With PET-MAD-S 1.6 (machine-learned potential), we obtain for Hf2CN (Pmmn) an average volume per atom of 12 Å3/atom.
Calculations on V3C4 (Immm) (with the lattice vectors of V3B4) with PBEsol (remark: without LO-TO splitting) yield a highest Γ-point phonon frequency of 1086 1/cm.
Experiment gives Ba3As2O8 (R-3m) a volume of 15.63 Å³/atom (diffraction). Calculations on Ba3As2O8 (R-3m) with r²SCAN yield an average volume per atom of 16 Å3/atom.
Calculations on HfTaN (P4/nmm) with PBEsol yield an electronic density of states near the Fermi level (within about 0.4 eV) of 0.451 states/eV per atom and a highest zone-center phonon frequency of the computed cell of 594.6 1/cm.
With HSE06, we obtain for RbAuC2 (P4/mmm) (with the lattice vectors of KAuC2) a nearest-neighbor distance averaged over all atoms of 1.894 Å and an average distance from the Rb site to its 8 nearest neighbors of 3.121 Å.
With mTASK, we obtain for delafossite PdCoO2 (+1.5% strain applied along the [1-100] axis) an electronic density of states near the Fermi level (within about 0.2 eV) of 0.113 states/eV per atom.
With HSE06, we obtain for PdB (Cmcm) an electronic density of states near the Fermi level (within about 0.2 eV) of 0.256 states/eV per atom and a ⟨vF⟩ of 7.703 10⁵ m/s.
Calculations on Hg5SSe2Te2 (R3m) with PBEsol (remark: doubtful) yield an average lattice thermal conductivity at 300 K of 0.633 W/(m K), a phonon thermal conductivity κph in the plane normal to c at 300 K of 0.681 W/(m K), a c-axis κ_lat at 300 K of 0.537 W/(m K) and an average lattice thermal conductivity of the isotopically pure crystal at 300 K of 0.634 W/(m K).